First-principles data

When In2Pt3 in P63/mmc is calculated with r2SCAN, the calculated band gap is 0.0 eV. Experimentally, it has a band gap of 0 eV (a metal, no gap).